Calculated properties

Crystal; Symmetry; System; observed; Method; Remark; Result
NbW3S8; #187; biaxially strained by -2.4% in the (0001) plane; -; GFN1-xTB (tight binding); -; "strain energy Es 13.47 meV/atom; average in-plane stress (tensile positive) -5.642 GPa"
Fe7Co5Ni2; #10; +2% [001] uniaxial strain; -; PBEsol; -; total magnetic moment per atom 2.1 μ_B/atom
ordered Mg0.75Zn0.25O; #11; -; -; PBE; -; "lowest optical-branch frequency at the BZ center (negative for an imaginary mode) 117.1 cm-1; average electronic part of the relative permittivity 3.600"
ordered Hf0.5Zr0.5; #187; biaxially strained by -1.5% in the (0001) plane; -; LDA; -; "DOS within ~0.2 eV of EF 1.044 states/eV per atom; Fermi-surface average of vF 3.111 10⁵ m/s"
ordered Ge0.5Si0.5O2; #20; under +3.6% shear between [010] and [100]; -; HSE06@PBE; -; theoretical minimum direct band gap 5.944 eV
TiTaCN; #123; -; -; PBE; without LO-TO splitting; highest Γ-point phonon frequency 605 cm-1
alpha-nickel monosulfide; #194; biaxially strained by +1.2% in the (0001) plane; unstrained NiS (R3m): highest zone-centre phonon 370 cm⁻¹ (Raman); MACE-MPA-0 (machine-learned potential); without LO-TO splitting; highest Γ-point phonon frequency 260 cm-1
TaRe; #65; +0.5% [010] uniaxial strain; -; PET-OMat-S (machine-learned potential); -; lowest optical-branch frequency at the BZ center (negative for an imaginary mode) 133.5 cm-1